DFT results

r2SCAN meta-GGA run on In3GaPAs3 (space group P3m1) (remark: without LO-TO splitting) finished: top zone-centre optical mode = 321 cm^-1
GGA-PBEsol run on CuGaI4 (space group I-4), external pressure of 2 GPa (remark: without LO-TO splitting) finished: top zone-centre optical mode = 217 cm^-1
MACE-MPA-0 (machine-learned potential) run on TaTiSi2C4 (space group P3m1) (remark: without LO-TO splitting) finished: top zone-centre optical mode = 730 cm^-1
Stillinger-Weber (force field) run on Cd3ZnSe3Te (space group Pm), (010) plane strained biaxially by -2.4% (remark: without LO-TO splitting) finished: top zone-centre optical mode = 310 cm^-1
BEEF-vdW run on ZnHg3Te4 (space group R3m) (remark: without LO-TO splitting) finished: top zone-centre optical mode = 160 cm^-1
GGA-PBEsol run on ordered HgSe0.4Te0.6 (space group I-4m2) (remark: without LO-TO splitting) finished: top zone-centre optical mode = 153 cm^-1
GGA-PBEsol run on TiTa4Mo (space group C2/m), +1.5% uniaxial strain along [100], other dimensions held (remark: without LO-TO splitting) finished: top zone-centre optical mode = 236 cm^-1
r2SCAN meta-GGA run on Ru7Pd (space group Im-3m) (remark: without LO-TO splitting) finished: top zone-centre optical mode = 237 cm^-1
HSE06 hybrid DFT run on MgZn4S2Se3 (space group R3m) (remark: without LO-TO splitting) finished: top zone-centre optical mode = 355 cm^-1
HSE06 hybrid DFT run on Ag2ZnGa2 (space group P-3m1) (remark: without LO-TO splitting) finished: top zone-centre optical mode = 208 cm^-1
HSE06 hybrid DFT run on MoGeO2 (space group C2/m), (010) plane strained biaxially by -3% (remark: without LO-TO splitting) finished: top zone-centre optical mode = 640 cm^-1
r2SCAN meta-GGA run on In5AlP6 (space group P3m1) (remark: without LO-TO splitting) finished: top zone-centre optical mode = 435 cm^-1
HSE06 hybrid DFT run on MnNiCu (space group I4mm) (remark: without LO-TO splitting) finished: top zone-centre optical mode = 242 cm^-1
r2SCAN meta-GGA run on TaIrZn (space group Imm2) (remark: without LO-TO splitting) finished: top zone-centre optical mode = 228 cm^-1
GGA-PBEsol run on SrMg2P2 (space group P-3m1) (remark: without LO-TO splitting) finished: top zone-centre optical mode = 312 cm^-1
GGA-PBEsol run on Ag2CdSnSTe3 (space group Cm), uniaxially strained by -2% along [010] (remark: without LO-TO splitting) finished: top zone-centre optical mode = 288 cm^-1
GGA-PBEsol run on B20 FeSi, (001) biaxial strain, ε_∥ = +3%, ε_⊥ = 0 (remark: without LO-TO splitting) finished: top zone-centre optical mode = 443 cm^-1; vs experiment: unstrained FeSi (cubic B20, P213): highest zone-centre phonon = 454 cm⁻¹ (single crystal, 4 K, far-infrared reflectivity)
GGA-PBEsol run on TaRuCo (space group P63/mmc), external pressure of 3 GPa (remark: without LO-TO splitting) finished: top zone-centre optical mode = 275 cm^-1
PET-OMAD-S (machine-learned potential) run on AgSO4 (space group P-1), (010) plane strained biaxially by +3% (remark: without LO-TO splitting) finished: top zone-centre optical mode = 1074 cm^-1; vs experiment: unstrained AgSO4 (beta, monoclinic CuSO4-related, P21/c): highest zone-centre phonon = 1184 cm⁻¹ (powder, Raman spectroscopy)
GGA-PBEsol run on Zr4PdAu (space group P4/mmm) (remark: without LO-TO splitting) finished: top zone-centre optical mode = 224 cm^-1
GGA-PBEsol run on Rb2ZnGeTe4 (space group I-42m) (remark: without LO-TO splitting) finished: top zone-centre optical mode = 228 cm^-1
r2SCAN meta-GGA run on wurtzite-derived Mg2PN3, uniaxially strained by +0.5% along [001] (remark: without LO-TO splitting) finished: top zone-centre optical mode = 1003 cm^-1
r2SCAN meta-GGA run on BaSe2Te (space group Cc) (remark: doubtful: it relaxed to a cell whose proportions differ from the given one's by over 8%; without LO-TO splitting) finished: top zone-centre optical mode = 218 cm^-1
MACE-MPA-0 (machine-learned potential) run on Ti4Zn (space group I4/mmm), (100) plane strained biaxially by +1.2% (remark: without LO-TO splitting) finished: top zone-centre optical mode = 243 cm^-1